compound, space group, case, theory, remark, result, measured
AuF2, Cmce, -, r²SCAN+rVV10, -, mean density of states in a window of roughly ±0.4 eV centred on EF 0.392 states/eV per atom, -
Ti3GeN2, P63/mmc, -, HSE06, -, mean density of states in a window of roughly ±0.4 eV centred on EF 0.340 states/eV per atom, -
HfZr5Al3N3, Cm, on the lattice of HfZr5Ga3N3, r2SCAN, -, mean density of states in a window of roughly ±0.4 eV centred on EF 0.363 states/eV per atom, -
Mg-Pd-Sn compound Mg2Pd3Sn, "C2/m, No. 12", -, HSE06, -, mean density of states in a window of roughly ±0.4 eV centred on EF 0.289 states/eV per atom, -
Nb6C2O3N, "Cm, No. 8", -, r2SCAN, -, "mean density of states in a window of roughly ±0.4 eV centred on EF 0.349 states/eV per atom; maximum phonon frequency at Γ (simulation cell) 698.4 cm^-1; energy of mixing ΔE_mix (reference states: Nb3CN2 and Nb3CO2, both in space group Amm2) -26.73 meV atom⁻¹", -
iron vanadate, "F222, No. 22", -, PBEsol, -, mean density of states in a window of roughly ±0.4 eV centred on EF 0.319 states/eV per atom; maximum phonon frequency at Γ (simulation cell) 807.8 cm^-1; largest atomic spin magnetic moment 3.196 μ_B, "FeVO4 (P-1): ordered moment = 4.51 μB (for Fe, the largest of three sites, along the ellipse's major axis, at 2 K, by neutron diffraction)"
Hf-Pt compound Hf3Pt2, "C2/m, No. 12", -, HSEsol, doubtful: this method may have relaxed the cell to another structure than the given one, mean density of states in a window of roughly ±0.4 eV centred on EF 0.667 states/eV per atom, -
Hf5S2Se6Te2, "P3m1, No. 156", -, LDA, -, mean density of states in a window of roughly ±0.4 eV centred on EF 0.234 states/eV per atom, -
Hf-Ta-Nb-Au compound Hf3TaNb2Au2, "I4mm, No. 107", -, r2SCAN, -, "mean density of states in a window of roughly ±0.4 eV centred on EF 0.893 states/eV per atom; maximum phonon frequency at Γ (simulation cell) 201.4 cm^-1; energy of mixing ΔE_mix (reference states: Ta2NbAu and Hf2NbAu, both in space group P4/mmm) -2.113 meV atom⁻¹", -
BaSrCa2N8 (barium strontium calcium nitride), "P2, No. 3", -, LDA, -, mean density of states in a window of roughly ±0.4 eV centred on EF 0.468 states/eV per atom, -
La-Co-Cu compound LaCo3Cu2, "P6/mmm, No. 191", -, r2SCAN, "doubtful: the average over energy may be far from the value at the Fermi level itself, and can even change the other way", mean density of states in a window of roughly ±0.4 eV centred on EF 0.604 states/eV per atom, -
Pd-Al-Sn compound Pd2Al3Sn, "Pn-3m, No. 224", -, HSE06, -, mean density of states in a window of roughly ±0.4 eV centred on EF 0.303 states/eV per atom; Voigt–Reuss–Hill shear modulus 39.10 GPa; Hill-averaged Young's modulus 105.4 GPa; maximum phonon frequency at Γ (simulation cell) 265.4 cm^-1; Hill-averaged Poisson ratio 0.348; polycrystalline longitudinal sound velocity 5.197 km s⁻¹, -
CaGe2P2, "C2/m, No. 12", -, SCAN+rVV10, -, mean density of states in a window of roughly ±0.4 eV centred on EF 0.088 states/eV per atom, -
Nb-Ag-Co-Ni compound NbAgCo2Ni2, "Imm2, No. 44", -, r2SCAN, -, mean density of states in a window of roughly ±0.4 eV centred on EF 0.842 states/eV per atom; near-EF spin polarization -38.10 %; largest atomic spin magnetic moment 1.566 μ_B, -
CuPt4, Fmmm, -, HSE06, -, mean density of states in a window of roughly ±0.4 eV centred on EF 0.941 states/eV per atom, -
Mn-Fe-Ag-Al compound MnFeAgAl3, "I4/mmm, No. 139", -, LDA, -, mean density of states in a window of roughly ±0.4 eV centred on EF 0.768 states/eV per atom; near-EF spin polarization -55.09 %; largest atomic spin magnetic moment 1.592 μ_B, -